Calculated properties

r2SCAN+rVV10 predicts that Li4 Mg2 N2 O1 in P3m1 has a ΔEf of -1.12 eV per atom.

DFT-r2SCAN predicts that NaTaS3 in Pnma has a ΔEf of -1.14 eV per atom.

DFT-r2SCAN predicts that GaAl2 in I4/mmm has a ΔEf of 0.04 eV per atom.

DFT-r2SCAN gives sodium orthoniobate in C2/m a ΔEf of -2.44 eV per atom.

DFT-r2SCAN gives I5 Li1 Zn1 in C2 a ΔEf of -0.64 eV per atom.

r2SCAN+rVV10 predicts that IrPtP in F-43m has a ΔEf of -0.34 eV per atom.

As measured, Ga1 Y1 (Cmcm) has a formation enthalpy of -140 kJ/mol (powder, high-temperature direct synthesis calorimetry). DFT-PBE gives Ga1 Y1 in Cmcm a ΔEf of -0.67 eV per atom.

r2SCAN+rVV10 gives K1 Te6 Zr2 in Immm a ΔEf of -0.96 eV per atom.

DFT-r2SCAN gives Ga1 Hf1 Mo8 in R-3m a ΔEf of -0.06 eV per atom.

r2SCAN+rVV10 predicts that Be1 Cs2 H4 in C2/m has a ΔEf of -0.35 eV per atom.

r2SCAN+D4 gives Li2HfCl6 in R-3 a ΔEf of -2.17 eV per atom.

DFT-r2SCAN gives Ba1 Pd1 S2 in Cmcm a ΔEf of -1.44 eV per atom.

r2SCAN+rVV10 predicts that Bi1 Cl3 F2 Rb2 in Pm has a ΔEf of -2.23 eV per atom.

DFT-r2SCAN gives Li2ZnSe2 in R3m a ΔEf of -1.18 eV per atom.

In experiments on K2S2O7 (C2/c), the formation enthalpy is -1986.6 kJ/mol, or -1.8718 eV/atom (298 K). DFT-r2SCAN gives potassium pyrosulfate in C2 a ΔEf of -1.76 eV per atom.

DFT-r2SCAN gives La3 O1 Zr1 in Pm-3m (non-spin-polarized) a ΔEf of -1.14 eV per atom.